Simulation summary

[MACE-MPA-0 (machine-learned potential)] 2H delafossite copper(I) gallium oxide: lowest ω_opt(Γ) (< 0 if imaginary) = 46.88 cm-1
[DFT (r2SCAN)] AlIn₅P₃Sb₃ (No. 38): V/N = 24.3 A^3/atom
[hybrid DFT (HSE06)] GdRbSeS (No. 10): lowest ω_opt(Γ) (< 0 if imaginary) = 50.14 cm-1
[hybrid DFT (HSE06)] Sn₂Mn₂Lu (No. 139) (remark: not the ground state): V/N = 23.0 A^3/atom
[hybrid DFT (HSE06)] InLaS₂ (No. 166), -3% (0001) biaxial strain: lattice constant a = 4.118 Å, cell length c = 22.87 Å, D_calc = 4.714 g/cc, average nearest-neighbor distance ⟨dNN⟩ = 2.963 Å, d_min(S–first shell) = 2.869 Å, longest S–X distance (X = first-shell neighbor) = 3.243 Å
[DFT (PBEsol)] RhTiLiGe (No. 216): D_calc = 7.155 g/cc, average nearest-neighbor distance ⟨dNN⟩ = 2.589 Å, lattice constant a = 5.980 Å, Ti-site bond length averaged over the 8 nearest neighbours = 2.589 Å
[DFT (PBEsol)] MgLi₂C₂O₆ (No. 148): V/N = 9.1 A^3/atom
[DFT (r2SCAN)] Nb₄P₅ (No. 87), +1% (001) biaxial strain: lattice constant a = 7.945 Å, cell length c = 4.974 Å, D_calc = 5.569 g/cc, average nearest-neighbor distance ⟨dNN⟩ = 2.497 Å, d_min(Nb–first shell) = 2.495 Å, longest Nb–X distance (X = first-shell neighbor) = 2.652 Å
[PBE0-1/3] C₁₂H₁₀CuN₁₂ (No. 2), -1.5% (001) biaxial strain: maximum site-projected spin moment = 0.784 μ_B
[hybrid DFT (HSE06)] HgLiFrTe₂ (No. 119): D_calc = 6.485 g/cc, average nearest-neighbor distance ⟨dNN⟩ = 3.110 Å, lattice constant a = 4.680 Å, cell length c = 16.04 Å, Te-site bond length averaged over the 4 nearest neighbours = 2.875 Å
[DFT (PBEsol)] L21 InPd₂Mn, +1% (001) biaxial strain: D_calc = 10.11 g/cc, average nearest-neighbor distance ⟨dNN⟩ = 2.733 Å, d_min(In–first shell) = 2.733 Å, longest In–X distance (X = first-shell neighbor) = 2.733 Å, out-of-plane strain normal to (001) = -1.843 %
[hybrid DFT (HSE06)] La2ScAlO6 (I4/m): V/N = 11.9 A^3/atom
[DFT (PBEsol)] Sn₂In₃Ag₃Co₄ (No. 160) (remark: not the ground state): D_calc = 8.712 g/cc, average nearest-neighbor distance ⟨dNN⟩ = 2.551 Å, lattice constant a = 4.267 Å, cell length c = 41.39 Å, Co-site bond length averaged over the 8 nearest neighbours = 2.607 Å
[DFT (r2SCAN)] CoCuP₂O₇ (No. 5), pressure: 16 GPa: maximum site-projected spin moment = 2.760 μ_B
[hybrid DFT (HSE06)] Y₃AsS₃ (No. 8), using the In₃AsS₃ cell parameters: calculated E_gap = 2.28 eV
[r2SCAN+D3(BJ)] InBiS₃ (No. 160), using the BiInSe₃ cell parameters: calculated E_gap = 1.47 eV; vs observed: InBiS3 (Pnma): band gap = 1.3 eV (film, 500 nm, optical absorption)
[r2SCAN+D3(BJ)] SrCaAs4O8 (Cm): absorption edge at α = 10 μm⁻¹ = 4.149 eV, optical reflectance for 589 nm light = 11.78 %, refractive index at 589 nm = 2.045, extinction coefficient at 589 nm = 0.000, refractive index at 193 nm = 2.200, extinction coefficient at 193 nm = 1.019
[PET-OMAD-S (machine-learned potential)] Cd₆HgS₃Se₄ (No. 160): lowest ω_opt(Γ) (< 0 if imaginary) = -53.29 cm-1
[DFT (r2SCAN)] Sn₆AgNi₂ (No. 12), +1.5% (001) biaxial strain: lattice constant a = 13.13 Å, b = 4.251 Å, cell length c = 9.128 Å, D_calc = 7.889 g/cc, average nearest-neighbor distance ⟨dNN⟩ = 2.652 Å, d_min(Ni–first shell) = 2.584 Å
[DFT (r2SCAN)] lithium iron dioxide (No. 141), ↑↓↑↓ spin order (remark: doubtful): maximum site-projected spin moment = 4.117 μ_B, energy difference E − E(ferromagnetic start) = 13.62 meV per Fe atom; vs observed: LiFeO2 (tetragonal, I41/amd): ordered moment = 4.5 μB (for Fe, 77 K)
[PET-OMat-S (machine-learned potential)] Ag₃Co₃W₂ (No. 38): V/N = 14.8 A^3/atom
[HSE06+D3] C₂₀H₁₆Br₂ (No. 2), -1.5% (001) biaxial strain: V/N = 10.5 A^3/atom; vs observed: unstrained C20H16Br2 (P-1): volume = 10.60 Å³/atom (133 K, diffraction)
[DFT (PBEsol)] HgWF6 (R-3): E_form = -2.29 eV/atom
[DFT (PBEsol)] GaZn₃Sr₄ (No. 25): D(E) averaged from about 0.2 eV below to about 0.2 eV above EF = 0.877 states/eV per atom, Voigt–Reuss–Hill shear modulus = 12.07 GPa, VRH-averaged elastic modulus E = 31.73 GPa, Poisson's ratio (Voigt–Reuss–Hill average) = 0.314, longitudinal wave speed cL in a polycrystal = 3.234 km s⁻¹, transverse elastic wave velocity in the polycrystal = 1.682 km s⁻¹